First-principles data

Crystal; Space group; System; Theory; Remark; Result; expt.
KCu15InGa8Al7Te32; P1; -; HSEsol; -; "density 5.64 g/cc; decomposition energy (negative if stable) 44 meV per atom"; -
CrB-type LaGa; -; -; r2SCAN; -; heat of formation -0.69 eV per atom; -
Pr3Al3V2O12; Ia-3d; -; HSE06; -; "density 5.44 g/cc; decomposition energy (negative if stable) 11 meV per atom"; -
Hf2TiN; Immm; -; r2SCAN; -; bulk modulus B 166 GPa; -
ThNiCu2; R-3m; (01-18) surface, treated as non-magnetic; r2SCAN; -; E_surf 1.44 J/m2; -
Ba16TiOsW6O40; Cm; (20-1) surface; r2SCAN; -; E_surf 0.47 J/m2; -
SrIr2S4; P21/m; -; r2SCANh; -; "theoretical direct gap Eg^dir 2.09 eV; density 6.71 g/cc; decomposition energy (negative if stable) 44 meV per atom"; -
Ba3Zn2(BO3)3F; Pnma; -; an estimate of Ce³⁺'s light (PBEsol ΔSCF and a learned potential's force constants); in a strongly distorted host; "estimated Stokes shift for trivalent cerium 0.55 eV; estimated PL linewidth of each Ce(III) doublet component at T = 300 K 292 meV"; -
Cs2TeCl2F4; C2/c; -; r2SCAN; -; cell volume per atom 27.7 Å^3/atom; -
Na2Tb3Mg2B4; P-3m1; -; r2SCAN+rVV10; -; "shear modulus G 23 GPa; tensile modulus 59 GPa"; -
B-niobium pentoxide; C2/c; -; the study of doping limits (r2SCAN, against HSE06's band edges); -; "lowest Fermi level attainable by p-type doping, referenced to the VBM 1.82 eV; n-type Fermi-level limit below EC -0.35 eV"; -
SiSe2 (silicon diselenide); Ibam; -; r2SCAN; -; "density 3.37 g/cc; decomposition energy (negative if stable) 9 meV per atom; cohesive energy (E_coh) 3.76 eV per atom"; "density 3.65 g/cm³; SiSe2 (phase not stated): cohesive energy 3.61 eV per atom (heats of formation)"
Tl(SO4)F; C2/c; -; r2SCAN+rVV10, averaged at 300 K; -; mean hole effective mass mh* 2.76 m0; -
Mo2NiPt3; Pmmm; -; r2SCAN; -; "density 16.04 g/cc; decomposition energy (negative if stable) 23 meV per atom; cohesive energy (E_coh) 5.78 eV per atom; DOS at the Fermi level 0.62 per eV per atom"; -
CdBeTe2; I-42d; neutral Be vacancy; r2SCAN; -; vacancy-induced Δμ_tot 0.00 Bohr magnetons; -
Ti2ReAl; Fm-3m; -; PBEsol; -; "shear modulus G 77 GPa; tensile modulus 202 GPa"; -
TiV2O7; C2/c; -; r2SCAN; -; "density 2.41 g/cc; decomposition energy (negative if stable) 22 meV per atom; cohesive energy (E_coh) 6.12 eV per atom"; -
Ti6Fe5In2; Cmmm; -; PBEsol; -; theoretical energy band gap 0.00 eV; -
K2Ag; P63/mmc; (0001) surface; r2SCAN+rVV10; -; E_surf 0.15 J/m2; -
SiBrCl; Cmcm; (130) surface; r2SCAN+rVV10; -; E_surf 0.06 J/m2; -
Cs27Ga11Te10; P3; -; HSE06; -; "theoretical direct gap Eg^dir 1.05 eV; theoretical band-gap energy (incl. SOC) 1.05 eV"; -
Ba3In2Sn2Br2; P63/mmc; -; r2SCAN+rVV10; -; "weighted surface energy γ̄ (Wulff shape) 0.34 J/m2; dominant facet family's share of the equilibrium crystal shape (ECS) area 59 %; equilibrium morphology flatness 3.26; particle elongation (Gibbs–Wulff construction) 1; ECS sphericity 0.74; formation energy of a 5 nm nanoparticle -1.168 eV per atom"; -
Ag15Hg(AsO4)(SO4)3Te4; R3; -; r2SCAN; -; "shear modulus G 17 GPa; tensile modulus 45 GPa"; -
PbLu15Bi15PdO48; R3; -; r2SCANh; -; theoretical energy band gap 2.89 eV; -
W3Ir2Pt3; Amm2; (122) surface; r2SCAN; -; E_surf 2.78 J/m2; -
T′-praseodymium cuprate; -; -; HSE06; 4f levels left out; theoretical direct gap Eg^dir 2.69 eV; -
Yb4Al2Sb2Se3; R-3m; neutral V_{Se}, μ_Se at the Se-rich limit; r2SCAN; -; formation energy E_f 5.28 eV; -
BaAc2O4; R-3m; (01-12) surface; r2SCAN+rVV10; -; E_surf 0.93 J/m2; -
Cs2ZnGeSe4; I-42m; -; HSE06+D3; -; theoretical energy band gap 2.72 eV; -
Hf2GaAl; P4/mmm; (111) surface; r2SCAN; -; electron work function 4.21 eV; -
LiGdMgSiO4F2; I41/acd; -; an estimate of Ce³⁺'s light (r2SCAN+U ΔSCF and a learned potential's force constants, scaled to measurement); in a strongly distorted host; est. Ce(III) 5d-to-4f transition energy in emission 2.72 eV; -
LiFeVO4; Imma; -; r2SCAN+U; -; "shear modulus G 49 GPa; tensile modulus 129 GPa"; -